| crystal | symmetry | system | functional | remark | result | experiment |
|---|---|---|---|---|---|---|
| (010)-oriented TiMoAl2 surface | Imm2, #44 | 6.3 Å thick layer | HSE06 hybrid DFT | doubtful: it includes the strain energy of another functional's geometry | γ_surf 2.01 J m-2 | - |
| Hf2Ge | I4/mcm | Y substituting for Hf, 1 in 16 | r²SCAN+SOC | doubtful: it includes the strain energy of another functional's geometry | substitution energy E_sub 0.72 eV | - |
| In4AlP5 | I-4m2 | (100) surface, 4.1 Å film | HSE06 hybrid DFT | - | calculated minimum direct energy gap 2.654 eV | Al0.2In0.8P (P63mc): band gap = 1.8 eV (nanostructure, 300 K, broad cathodoluminescence peak assigned to the shell) |
| In3Ga3SSe5 | Cm, #8 | - | rVV10 | doubtful: the gap is so narrow that the bands may be inverted | conduction-band effective mass 0.06 m0 | - |
| MgHg3S3Se | R3m, #160 | - | PET-MAD-S 1.6 (machine-learned potential) | - | cell volume per atom 26.1 Å³ per atom | - |
| (110)-oriented Sc3CoIn2 surface | P4/mmm, #123 | 9.0 Å thick layer | PBEsol+DMFT | - | maximum dynamically screened moment of a d shell in the paramagnetic state 0.487 Bohr magnetons; instantaneous d-shell moment (maximum over sites) 1.501 Bohr magnetons; quasi-particle mass in units of the bare band mass 1.173 | - |
| (101)-oriented CaSc4Zn5 surface | P4/mmm, #123 | 13.2 Å thick layer | DFT (PBEsol) | - | γ_surf 1.49 J m-2 | - |
| (11-20)-oriented Rb2LiRhH6 surface | P-3m1, #164 | 5.9 Å thick layer | HISS | - | calculated minimum direct energy gap 4.313 eV | - |
| Na4LiRuO4 | C2, #5 | - | HSE06 hybrid DFT | - | ΔH_f -1.39 eV atom⁻¹ | - |
| Zr2CoSi2 | C2/m, #12 | - | vdW-DF3-opt2 | - | average DOS within approximately ±0.2 eV of the Fermi level 0.718 states/eV per atom | - |
| ScCu4P2 | R-3m | (11-20) surface, 3.9 Å film | r²SCAN+rVV10 | - | γ_surf 1.33 J m-2 | - |
| (110)-oriented Pd3InSn2 surface | Cmcm, #63 | 12.2 Å thick layer | AM05 | - | average DOS within approximately ±0.2 eV of the Fermi level 0.498 states/eV per atom | - |
| Zr2IrNi3Si4 | P-4m2, #115 | - | HSE06 hybrid DFT | - | average DOS within approximately ±0.4 eV of the Fermi level 0.270 states/eV per atom | - |
| (100)-oriented Ge2Te2S surface | Cmc2_1, #36 | 5.8 Å thick layer | DFT (PBEsol) | - | electron work function 4.89 eV | - |
| CoPt | - | (001) film, about 7 Å thick | r2SCAN meta-GGA | - | magnetization M 1.15 μ_B/atom | - |
| silica | P2_12_12_1, #19 | Be_Si center (site 2 of 2), 12.5% Be substitution | r2SCAN meta-GGA | - | calculated widest DOS gap near the Fermi level E_F 5.161 eV; calculated HOMO-LUMO gap 0.299 eV | undoped SiO2 (quartz, P3121): band gap = 9.0 eV (approximate) |
| (100)-oriented ScZr2Zn5 surface | I4/mmm, #139 | 4.4 Å thick layer | r2SCAN meta-GGA | - | mean nearest-neighbor separation 2.695 Å; distance between the top and bottom atomic planes of the slab 2.612 Å; closest atom–atom distance 2.688 Å | - |
| (110)-oriented Be2SeTe surface | I-42d, #122 | 11.4 Å thick layer | WC | - | E_vac − E_CBM 1.93 eV | - |
| (100)-oriented Sr2Ag2In surface | C2/c, #15 | 10.3 Å thick layer | DFT-LDA | doubtful: it includes the strain energy of another functional's geometry | γ_surf 0.68 J m-2 | - |
| MgHfCu4 | F-43m, #216 | Pt_Cu center, 1 out of 16 | MS-B86bl | - | average DOS within approximately ±0.4 eV of the Fermi level 0.446 states/eV per atom | - |
| (100)-oriented PuPd2Si2 surface | I4/mmm, #139 | 4.0 Å thick layer | r2SCAN meta-GGA | not the ground state | average DOS within approximately ±0.2 eV of the Fermi level 0.911 states/eV per atom; spin polarization near E_F 15.66 %; largest single-site spin moment (m_max) 5.283 Bohr magnetons | - |
| In4Ga3P7 | R3m, #160 | Si_P center (site 7 of 7), 1 out of 21 | DFT (PBEsol) | doubtful: it relaxed to a cell whose proportions differ from the given one's by over 8% | substitution energy E_sub 1.62 eV | - |
| VTa4NbC6 | P-3m1, #164 | neutral vanadium-on-Ta antisite defect (site 1 of 2), 48-atom host supercell | r2SCAN meta-GGA | - | mean outward relaxation of the nearest neighbours around the defect -0.024 Å; maximum host-atom displacement 0.112 Å | - |
| TaRuRhGe | - | thin (100)-oriented layer, ca. 8 Å thick, outermost rhodium exchanged for platinum | HSE06 hybrid DFT | - | average DOS within approximately ±0.2 eV of the Fermi level 0.407 states/eV per atom | - |
| (010)-oriented FePd2Ni6 surface | C2/m, #12 | 7.1 Å thick layer | r2SCAN meta-GGA | - | magnetization M 0.95 μ_B/atom | - |
| V5WRu4 | P4/mmm, #123 | - | SevenNet-l3i5 (machine-learned potential) | without LO-TO splitting | highest Γ-point phonon frequency 296 cm⁻¹ | - |
| Sn4S7Te | Pm | neutral Sn vacancy (site 4 of 4), 24-atom cell | optB86b-vdW | - | average DOS within approximately ±0.4 eV of the Fermi level 0.101 states/eV per atom | - |
| Ag2Ta2Se5S | Cm | - | r2SCAN meta-GGA | - | crystal density 7.946 g/cm³; mean nearest-neighbor separation 2.584 Å; unit-cell edge length a 14.72 Å; b-axis length 3.516 Å; lattice constant c 8.110 Å; angle between the a and c axes of the conventional cell 90.35 deg | - |
| (0001)-oriented Ta3W surface | R-3m, #166 | 4.7 Å thick layer | DFT (PBEsol) | - | γ_surf 3.24 J m-2 | - |
| PtTeSe4 | P-1, #2 | free-standing 2D crystal, 1L nanosheet | optB88-vdW | doubtful | conduction-band effective mass 0.55 m0 | - |
| hexagonal Pd2Ge | P-62m, #189 | - | MACE-MPA-0 (machine-learned potential) | - | cell volume per atom 15.5 Å³ per atom | - |
| RhPtPd6 | P4/mmm, #123 | neutral V_Rh center, 32-atom cell, chemical potentials of the pure elements | DFT (PBEsol) | - | E_form 1.12 eV | - |